Computed values

compound, symmetry, case, theory, remark, result, experiment
hexagonal Bi₂Ge₃O₉, "P6₃/m, hexagonal", -, r2SCAN+rVV10, -, volume 14.7 Å³ per atom, volume 14.86 Å³/atom (diffraction)
monoclinic TeCl₄, "C2/c, monoclinic", -, DFT-PBEsol, -, volume 33.4 Å³ per atom, "volume 29.59 Å³/atom (173 K, diffraction)"
CsCl-type YAu, -, -, HSE06+D3, -, energy of formation -0.90 eV per atom, -
NaInO2, R-3m, -, DFT-HSE06, -, volume 12.4 Å³ per atom, -
CdCl2-type MnCl₂, -, -, PBE0, -, volume 26.4 Å³ per atom, -
FeB-type MnB, Pnma, -, vdW-DF3-opt2, -, volume 8.2 Å³ per atom, "volume 8.59 Å³/atom (300 K, diffraction)"
orthorhombic NdGaO₃, "Pnma, orthorhombic", -, r2SCANh, without LO-TO splitting, top optical phonon 712 cm⁻¹, -
rhombohedral Tl₃AsSe₃, "R3m, rhombohedral", -, DFT (LDA), -, elastic constant C33 38.6 GPa; elastic constant C44 8.6 GPa; elastic constant C66 8.2 GPa, "C33 37.2 GPa (acoustic velocity), C44 8.15 GPa (acoustic velocity)"
α-quartz-type GaAsO₄, -, -, DFT-PBE, -, elastic constant C33 84.1 GPa; elastic constant C44 28.1 GPa; elastic constant C66 16.6 GPa, "C33 103.5 GPa (single crystal, Brillouin spectroscopy), C44 30.7 GPa (single crystal, Brillouin spectroscopy), C66 19.1 GPa (by Brillouin spectroscopy, on a single crystal)"
Nb3Se5Cl7, P21/m, -, PBE+D3, -, volume 24.4 Å³ per atom, volume 24.81 Å³/atom (diffraction)
ZnSeO3, Pbca, -, "MACE-MPA-0 (a learned potential that was trained on PBE), at its own relaxed structure and not DFT's", -, volume 14.3 Å³ per atom, volume 13.40 Å³/atom (diffraction)
cubic PbF₂, "Fm3̄m, cubic", -, r2SCAN+D3, -, energy of formation -2.56 eV per atom, "formation enthalpy -675.99 kJ/mol (β, 298.15 K)"
monoclinic LaPO₄, "P2₁/c, monoclinic", -, revTPSS, -, isotropic shear modulus 51.7 GPa; isotropic Young's modulus 134 GPa; isotropic Poisson's ratio 0.297; elastic constant C11 248 GPa; elastic constant C12 70.5 GPa; elastic constant C13 67.0 GPa, "shear modulus 52 GPa (monazite), Young's modulus 133 GPa (monazite), Poisson's ratio 0.28 (monazite)"
β-Ga2O3, C2/m, on the r2SCAN structure, HSE06 with spin-orbit coupling, -, theoretical band gap 4.18 eV, band gap 4.9 eV (direct)
L12 FeNi₃, "Pm3̄m, cubic", -, vdW-DF2, -, isotropic shear modulus 70.3 GPa; isotropic Young's modulus 183 GPa; isotropic Poisson's ratio 0.305; elastic constant C11 220 GPa; elastic constant C12 125 GPa; elastic constant C13 125 GPa, "C11 246 GPa (298 K), C12 153.8 GPa (rectangular parallelepiped resonance)"
orthorhombic BaMgF₄, "Cmc2₁, orthorhombic", -, r2SCAN+D4, -, energy of formation -4.05 eV per atom, -